Simulation summary

According to GGA-PBEsol, La8O4Se3S5 [P1] has an atomic volume of 22.7 A^3/atom. At the r²SCAN level, a (100)-oriented surface of tetragonal HfO2 (5.4-Å-thick slab) shows a CBM depth below vacuum of 1.98 eV. Experiment gives HfO2 (phase not stated) an electron affinity of 2.5 eV. At the r²SCAN level, SnGeBi2Sb2Te8 [P2] shows an enthalpy of formation of -0.09 eV/atom. At the HSE06@PBE level, a (11-20)-oriented surface of ZnSiN2 [R3m] (9.3-Å-thick slab) shows an ionization potential (IP) of 6.40 eV. At the rigid-ion Morse (force field) level, barium titanium tin oxide (Ba4Ti3SnO12) [R3m] (remark: doubtful) shows an alloy formation enthalpy from the R3m parent compounds BaTiO3 and BaSnO3 of -2.031 meV atom⁻¹. According to GGA-PBEsol, a (10-10)-oriented surface of layered hexagonal AlN [P63/mmc] (14.3-Å-thick slab) has a γ_surf of 1.99 J m⁻². At the rev-vdW-DF2 level, Sb2S3 [C2/m] shows an atomic volume of 24.7 A^3/atom. Experiment gives Sb2S3 (Pnma) a volume of 24.38 Å³/atom (293 K, diffraction). According to r²SCAN+D3(BJ)-ATM, titanium vanadium oxide (TiVO4) [P-421m] (remark: doubtful: it includes the strain energy of another functional's geometry) has an enthalpy of formation of -2.96 eV/atom. At the GGA-PBE level, Mn substituting for Ni (next to 12 Ni) in Fe2Ni3 [R-3m] (8.33% Mn) shows a unit cell dimension a of 2.517 Å, a lattice constant c of 31.08 Å, an average distance from the dopant site to its 12 nearest neighbors of 2.530 Å and a ΔV/V (per-atom volumes) of 0.891 %. According to PET-OMat-S (machine-learned potential), a freestanding sheet of hafnium telluride (HfTe3) [P21/m] (1-layer-thick film) (remark: doubtful: it includes the strain energy of another functional's geometry) has an enthalpy of formation of -0.63 eV/atom. At the GGA-PBEsol level, In6SbAs4P [Cm] shows a bulk modulus of 54 GPa. At the LDA level, a (010)-oriented surface of palladium nickel gallium arsenide (PdNiGaAs) [Pmn21] (11.3-Å-thick slab) shows an electron work function of 4.99 eV.